First-principles data

Crystal & Symmetry & Case & Functional & Atomic volume [Å³ per atom] & experimental value \\
\hline
Ta$_3$NiSi$_4$ & Pm & - & PET-OMat-S (machine-learned potential) & 14.7 & - \\
filled skutterudite LaFe$_4$As$_{12}$ & - & - & DFT-PBE & 17.3 & - \\
MoWP2I2 & P-6m2 & - & PBE+D3(BJ) & 19.9 & - \\
indium monoselenide (InSe) & I4/mcm & - & DFT-PBEsol & 26.5 & - \\
ordered BaZr$_{0.5}$Ti$_{0.5}$O$_3$ & Fm-3m & (001) biaxial strain, ε = -1% & rigid-ion Morse (force field) & 13.6 & - \\
WMoO4 & Cm & - & rev-vdW-DF2 & 11.3 & - \\
SiCO4 & P4/nbm & - & DFT-PBE & 6.9 & - \\
TaRu$_2$Al & P4/mmm & under uniaxial strain of +1.5% in the [100] direction & DFT-PBE & 14.9 & - \\
AlPO4 & I-4 & - & DFT-PBEsol & 15.8 & AlPO4 (P3221): volume = 12.88 Å³/atom (298 K, diffraction) \\
PtCoO$_2$ & R-3m & under uniaxial strain of +3% in the [0001] direction & PET-OMat-S (machine-learned potential) & 10.6 & - \\
2H-WSe2 & P63/mmc & -1.2% biaxial strain in the (0001) plane & GFN1-xTB (tight binding) & 18.5 & unstrained WSe2 (P63/mmc): volume = 20.15 Å³/atom (diffraction) \\
CdZn$_5$Se$_3$Te$_3$ & P3m1 & - & PET-OMAD-S+D3(BJ) (machine-learned potential) & 25.2 & - \\
La4O3S3 & P2/m & - & DFT-PBEsol & 21.1 & - \\
Co$_7$Ge$_2$Si$_2$ & P3m1 & - & SevenNet-l3i5 (machine-learned potential) & 11.8 & - \\
TaNbMo2Co12 & P-6m2 & -0.5% biaxial strain in the (0001) plane & PET-OMat-S (machine-learned potential) & 11.7 & - \\
ordered In$_{0.5}$Ga$_{1.5}$NAs & Pm & (001) biaxial strain, ε = +1.5% & DFT-PBEsol & 17.7 & - \\